First-principles data

GW (G₀W₀@PBE) predicts that Ag2In2SeS3 [C2] (+1.5% (001) biaxial strain) has a theoretical lowest direct bandgap of 0.977 eV.

r2SCANh gives lead gallium oxide (Pb3Ga2O6) [I4/mmm] a theoretical lowest direct bandgap of 2.563 eV.

DD-r2SCANH gives BaMg5P4 [P-3m1] (+1.5% uniaxial strain along [1-100]) a theoretical lowest direct bandgap of 2.479 eV.

DFT-r2SCAN predicts that cadmium zinc selenide (CdZn3Se4) [R3m] (+1.2% (11-20) biaxial strain) has a theoretical lowest direct bandgap of 1.241 eV. As measured, CdZn3Se4 (alloy, F-43m) has a band gap of 2.46 eV (film, 15 K, photoluminescence).

DFT-HSE06 gives Mg4Sb2O [I4/mmm] (using the Mg4Bi2O cell parameters) a theoretical lowest direct bandgap of 1.279 eV.

DFT-r2SCAN gives cesium sodium gallium iodide (Cs2NaGaI4) [P2/m] a theoretical lowest direct bandgap of 3.511 eV.

DFT-PBEsol predicts that La2Tl2SSe3 [P3m1] has a theoretical lowest direct bandgap of 2.052 eV.

DFT-HSE06 predicts that Hg5S4Se [Cm] has a theoretical lowest direct bandgap of 0.198 eV.

GW (G₀W₀@HSE06) gives wurtzite GaP (-1.5% (11-20) biaxial strain) a theoretical lowest direct bandgap of 2.399 eV. In experiments on GaP (P63mc), the band gap is 2.19 eV (nanostructure, film, 10 K, photoluminescence excitation).

GW (G₀W₀@HSE06) gives GeSi7 [Pmm2] a theoretical lowest direct bandgap of 1.442 eV.

B1WC gives WSTe [P-3m1] (+2.4% biaxial (0001) strain at constant perpendicular cell length) a theoretical lowest direct bandgap of 1.949 eV.

DFT-HSE06 predicts that Sn2CN4 [Aea2] (-1.2% uniaxial deformation along [001]) has a theoretical lowest direct bandgap of 3.069 eV.

DD-PBE0 gives HgPSeS2 [C2/m] (using the ZnPSeS2 cell parameters) a theoretical lowest direct bandgap of 2.022 eV.

DFT-HSE06 gives Mg2AsP7 [P1] a theoretical lowest direct bandgap of 1.152 eV.

PBE0-1/3 predicts that indium gallium aluminum oxide (In2GaAlO6) [P-6m2] (under 10 GPa) has a theoretical lowest direct bandgap of 5.793 eV.

DFT-HSE06 predicts that strontium calcium silicide (SrCaSi) [P4_2/mmc] has a theoretical lowest direct bandgap of 0.626 eV.

vdW-DF2 predicts that Hf2SnSSe5 [P3m1] (+0.8% uniaxial deformation along [11-20]) has a theoretical lowest direct bandgap of 0.853 eV.

HISS predicts that tin silicide (Sn2Si3) [R3m] has a theoretical lowest direct bandgap of 0.579 eV.

DD-RSH-CAM gives CdBiSbF8 [Cm] (on the lattice of MgBiSbF8) a theoretical lowest direct bandgap of 7.756 eV.

DFT-HSE06 gives beryllium silver titanium oxide (BeAg2TiO4) [I-42m] a theoretical lowest direct bandgap of 2.933 eV.

DFT-HSE06 predicts that cesium sodium indium chloride (Cs2NaInCl4) [P2/m] has a theoretical lowest direct bandgap of 3.949 eV.

evGW@r2SCAN predicts that SiSSe [Ima2] has a theoretical lowest direct bandgap of 5.187 eV.

DFT-HSE06 predicts that LuYO3 [P21/m] has a theoretical lowest direct bandgap of 3.940 eV, a G_VRH of 34.72 GPa, a Young's modulus (Voigt–Reuss–Hill average) of 89.52 GPa, a ν (Hill average) of 0.289, an aggregate compressional wave velocity VP of 4.286 km/s and a polycrystalline transverse sound velocity of 2.334 km/s.

HISS gives indium scandium oxide (InScO3) [R32] (using the InGaO3 cell parameters) a theoretical lowest direct bandgap of 6.200 eV.